Simulation summary

rock salt zirconium(III) nitride in Fm-3m, #225 / TM / average DOS within approximately ±0.4 eV of the Fermi level: 0.332 states/eV per atom
MnAlSi in P4/nmm, #129 / DFT (r2SCAN) / average DOS within approximately ±0.4 eV of the Fermi level: 0.309 states/eV per atom / near-EF spin polarization: 19.45 % / highest phonon frequency at q = 0 for the cell used in the calculation: 420.1 cm-1 / maximum site-projected spin moment: 2.272 μB
Ca3Fe2PbO9 in P-3m1, #164 / mBEEF / average DOS within approximately ±0.4 eV of the Fermi level: 0.127 states/eV per atom / near-EF spin polarization: -14.65 % / maximum site-projected spin moment: 2.525 μB
ordered TiMoSe2.5Te1.5 in P3m1, #156, with the lattice vectors of W2Mo2Se5Te3 / r2SCAN+rVV10 / average DOS within approximately ±0.4 eV of the Fermi level: 0.376 states/eV per atom
Fe2InB2 in Cmmm, #65 / vdW-DF / average DOS within approximately ±0.4 eV of the Fermi level: 0.439 states/eV per atom / maximum site-projected spin moment: 1.196 μB
ordered Fe4CoSn0.5Si0.5 in I4/mmm, #139 / DFT (r2SCAN) / average DOS within approximately ±0.4 eV of the Fermi level: 0.600 states/eV per atom / near-EF spin polarization: -46.21 % / maximum site-projected spin moment: 2.979 μB
θ-MnN in I4/mmm, +2.4% biaxial strain in the (001) plane, other dimensions held / DFT (r2SCAN) / average DOS within approximately ±0.4 eV of the Fermi level: 0.292 states/eV per atom / highest phonon frequency at q = 0 for the cell used in the calculation: 555.0 cm-1 / maximum site-projected spin moment: 3.541 μB / elastic strain energy: 14.48 meV/atom / mean in-plane normal stress in the tension-positive convention: 9.826 GPa; vs observed: unstrained MnN (theta-MnN, tetragonally distorted NaCl type, I4/mmm): ordered moment 3.3 μB (for Mn, 300 K, neutron powder diffraction)
Mn5Hg3S8 in P3m1, #156 / TPSS (remark: not the ground state) / average DOS within approximately ±0.4 eV of the Fermi level: 0.062 states/eV per atom / near-EF spin polarization: 23.78 % / maximum site-projected spin moment: 4.372 μB
RhTeS2 in C2/m / DFT (PBEsol) / average DOS within approximately ±0.4 eV of the Fermi level: 0.335 states/eV per atom
Ta4Mo in P-1, #2 / AM05 / average DOS within approximately ±0.4 eV of the Fermi level: 1.013 states/eV per atom
Co6Zn3Sn2Pb in Immm, #71 / DFT (r2SCAN) / average DOS within approximately ±0.4 eV of the Fermi level: 0.679 states/eV per atom / near-EF spin polarization: -26.15 % / highest phonon frequency at q = 0 for the cell used in the calculation: 233.0 cm-1 / maximum site-projected spin moment: 0.801 μB / energy relative to the composition-weighted average of Co2ZnSn and Co2ZnPb in their Fm-3m forms: 1.724 meV/atom
Sr4Pd3PtAs4 in C2, #5 / rSCAN / average DOS within approximately ±0.4 eV of the Fermi level: 0.415 states/eV per atom
La3Y3Bi3Te2Se in Cm, #8, 3 GPa / DFT-LDA / average DOS within approximately ±0.4 eV of the Fermi level: 0.475 states/eV per atom
MoRu in Pmmn, #59 / SG4 / average DOS within approximately ±0.4 eV of the Fermi level: 0.993 states/eV per atom / directionally averaged bare plasma frequency: 6.676 eV / orientation-averaged ρλ product: 6.016 10⁻¹⁶ Ω m²
Mg2IrAl3 in P6_3/mmc, #194 / optB86b-vdW / average DOS within approximately ±0.4 eV of the Fermi level: 0.403 states/eV per atom
CuAl5 in I4/mcm / hybrid DFT (HSE06) / average DOS within approximately ±0.4 eV of the Fermi level: 0.298 states/eV per atom
Zr2BiAsSe2 in Cm, #8 / AM05 / average DOS within approximately ±0.4 eV of the Fermi level: 0.224 states/eV per atom
CrNiP in P-62m, #189 / TPSS / average DOS within approximately ±0.4 eV of the Fermi level: 0.615 states/eV per atom / near-EF spin polarization: 30.89 % / maximum site-projected spin moment: 2.693 μB
NbZr5N6 in P4/mmm, #123 / DFT (PBEsol) / average DOS within approximately ±0.4 eV of the Fermi level: 0.349 states/eV per atom / polycrystalline shear modulus in the Voigt-Reuss-Hill approximation: 157.4 GPa / VRH-averaged elastic modulus E: 397.0 GPa / C11: 485.7 GPa / C12: 238.1 GPa / C13: 114.6 GPa
Au9InSb2 in P-3m1, #164 / SOGGA11 (remark: doubtful) / average DOS within approximately ±0.4 eV of the Fermi level: 0.317 states/eV per atom
ordered La3GeSe1.5S0.5 in C2, #5 / hybrid DFT (HSE06) / average DOS within approximately ±0.4 eV of the Fermi level: 0.284 states/eV per atom / energy relative to the composition-weighted average of La3GeSe2 and La3GeS2 in their Immm forms: 2.798 meV/atom
ordered Mg0.25Zn0.75ZrRh in I4mm, #107, -2.4% uniaxial deformation along [001], cell otherwise fixed / optB86b-vdW / average DOS within approximately ±0.4 eV of the Fermi level: 0.612 states/eV per atom
ordered NbAs0.125P0.875 in Cmm2, #35, 3 GPa / rev-vdW-DF2 / average DOS within approximately ±0.4 eV of the Fermi level: 0.265 states/eV per atom
BaCaZn2Ge2 in Imm2 / HISS / average DOS within approximately ±0.4 eV of the Fermi level: 0.121 states/eV per atom / energy relative to the composition-weighted average of BaZnGe and CaZnGe in their P63/mmc forms: 31.46 meV/atom